Calculated properties

Q: What does r2SCAN give for interstitial Fe in V12Al3C8 (space group P63/mcm) (remark: with the framework broken)?
A: The binding energy of an extra iron atom to the host lattice is -3.20 eV.

Task: estimate the r2SCAN result for orthorhombic TaNbO5 (tantalum niobium oxide) (space group No. 62).
Answer: density ρ 4.70 g/cm^3, signed distance to the hull of all other phases (positive above) 89 meV per atom and atomisation energy per atom 6.99 eV/atom

Task: estimate the band alignment in G0W0 (on r²SCAN's bands) result for the (100) surface of Bi4Te3S3 (space group Cm) (remark: from the mean of two unlike faces).
Answer: quasiparticle ionisation energy (IE) from G_0W_0 5.74 eV and one-shot GW electron affinity at the most stable facet 5.03 eV

Task: estimate the HSE06 result for rhombohedral Sb2SiSe4 (space group No. 160).
Answer: computed smallest direct gap 0.28 eV and computed electronic band gap Eg with SOC included 0.00 eV

Task: estimate the r²SCAN+U result for MgNi7Sn8(BO3)16 (space group R-3) (remark: the magnetic order is undecided).
Answer: magnetization M 0.0 μB per atom

Task: estimate the r²SCAN, against HSE06's band edges result for P in an interstitial position in M-TaYO4.
Answer: position of the defect's donor level below E_CBM 1.83 eV, acceptor level position above Ev 3.89 eV and depth of the deepest CTL from the closest band edge 2.79 eV

Q: What does r2SCAN give for YB3O6 (space group C2)?
A: The volume is 12 Å3/atom.

Task: estimate the r2SCAN result for a (100)-oriented surface of monoclinic ZrNbTe4 (zirconium niobium telluride) (space group No. 12).
Answer: work function 4.8 eV

Q: What does optB86b-vdW give for monoclinic TiW2O8 (titanium tungsten oxide) (space group No. 12)?
A: The enthalpy of formation is -2.5 eV/atom.

Q: What does r²SCAN+rVV10 give for orthorhombic Ti3AlB4 (titanium aluminum boride) (space group No. 47)?
A: The magnetization M is 0.0 μB per atom.

Task: estimate the r2SCAN result for RhTa11N12 (space group C2) (remark: the magnetic order is undecided).
Answer: largest atomic magnetic moment 0.52 Bohr magnetons, Js 0.00 T and absolute DOS spin polarization at EF 0.00 %

Task: estimate the r²SCAN+rVV10 result for Sc2BiTe (space group Pbcm).
Answer: magnetization M 0.0 μB per atom

Q: What does r2SCAN give for a (010)-oriented surface of orthorhombic Ir2Si (iridium silicide) (space group No. 62)?
A: The work function is 5.1 eV.

Task: estimate the r2SCAN result for paramelaconite (Cu4O3).
Answer: incompressibility 140 GPa

Task: estimate the r²SCAN+rVV10 result for V5As3 (space group Pnma).
Answer: equilibrium crystal shape (ECS) elongation 1.04, particle flatness (Wulff model) 1.03, area fraction of the dominant facet family in the Wulff shape 27 %, Wulff-averaged surface energy 1.667 J/m², E_f of a 5 nm nanoparticle -0.373 eV/atom and sphericity Ψ of the equilibrium particle shape 0.95

Task: estimate the r²SCAN+U result for orthorhombic VSmO3.
Answer: rigidity modulus 86 GPa and elastic modulus 226 GPa

Q: What does r²SCANh give for Mg16PoSe8S7 (space group I-42m) (no spin)?
A: The enthalpy of formation is -1.5 eV/atom.

Task: estimate the r²SCAN+rVV10 result for the orthorhombic Zr3O3N2(110) surface (space group No. 63).
Answer: surface energy σ 1.3 J/m²

Q: What does G0W0@r²SCAN (with r²SCAN's spin-orbit coupling added) give for rhombohedral CsSbTe2 (space group No. 166)?
A: The computed direct QP gap (G₀W₀+SOC) is 1.54 eV and the computed direct QP gap minus fundamental QP gap (G_0W_0, SOC included) is 0.42 eV.

Task: estimate the r²SCAN+U result for MgZnFe2Ti2(PO4)6 (space group R3).
Answer: enthalpy of formation -2.6 eV/atom

Task: estimate the r2SCAN result for the tetragonal intermetallic TaNb2Mo2(001) surface (space group No. 139) (remark: on (001), nearest to Nb).
Answer: energy barrier for H2O dissociation from the molecularly adsorbed state (r²SCAN) 0.20 eV and ETS for H2O dissociation in r2SCAN -0.533 eV

Q: What does r2SCAN give for tetragonal HfO2 (hafnium oxide) (space group No. 137)?
A: The rigidity modulus is 63.9 GPa and the elastic modulus is 173 GPa.
In experiments on HfO2 (P21/c), the shear modulus is 109.2 GPa (powder, sonic resonance at room temperature). In experiments on HfO2 (monoclinic, P21/c), the Young's modulus is 240 GPa (298 K).

Q: What does r2SCAN give for the (101) surface of Li4Ag4In (space group I4/mmm)?
A: The work function is 3.1 eV.

Task: estimate the HSE06 result for orthorhombic Cs2HoF5 (cesium holmium fluoride) (space group No. 62) (remark: 4f levels left out).
Answer: computed smallest direct gap 8.80 eV

Q: What does r²SCAN+rVV10 give for CaSn3S4 (space group Pm)?
A: The acceptor ionisation energy in the hydrogen-like model is 2.0 meV, the effective acceptor Bohr radius aA is 86.6 Å, the donor level depth EC − ED (hydrogenic model) is 2.0 meV, the orbit radius of a donor electron in the hydrogenic model is 86.5 Å and the static relative permittivity εr screening a point charge is 41.6.

Q: What does r2SCAN give for rock-salt SrO?
A: The equilibrium crystal shape (ECS) elongation is 1, the particle flatness (Wulff model) is 1, the area fraction of the dominant facet family in the Wulff shape is 100 %, the Wulff-averaged surface energy is 0.62 J/m², the E_f of a 5 nm nanoparticle is -2.876 eV/atom and the sphericity Ψ of the equilibrium particle shape is 0.806.

Task: estimate the r2SCAN result for hexagonal Cu72InSi23 (copper indium silicide) (space group No. 187) (spin-unpolarized).
Answer: enthalpy of formation 0.0 eV/atom

Q: What does band alignment in G0W0 (on r²SCAN's bands) give for a (110)-oriented surface of monoclinic Bi2WO6 (bismuth tungsten oxide) (space group No. 12) (remark: about 0.4 eV more on a face of like energy; the crystal distorts in a learned potential)?
A: The quasiparticle ionisation energy (IE) from G_0W_0 is 6.93 eV and the depth of the G0W0 quasiparticle conduction band edge below the vacuum level is 3.65 eV.

Q: What does r2SCAN give for a (010)-oriented surface of monoclinic Hg8Cd7PtO16 (mercury cadmium platinum oxide) (space group No. 12)?
A: The surface energy σ is 0.6 J/m².

Q: What does r²SCAN+rVV10, against HSE06's band edges give for P substituting for Te in rhombohedral Te7O6F30 (space group No. 148)?
A: The depth of the deepest CTL from the closest band edge is 2.11 eV, the defect luminescence band maximum is 1.59 eV and the classical barrier for nonradiative carrier capture is 0.58 eV.

Q: What does r²SCAN+rVV10 give for tetragonal ZrGe2O6 (space group No. 136)?
A: The density ρ is 5.89 g/cm^3, the signed distance to the hull of all other phases (positive above) is 130 meV per atom and the atomisation energy per atom is 5.89 eV/atom.

Task: estimate the HSE06 result for Rb2W2O7 (space group P21/c).
Answer: volume 16 Å3/atom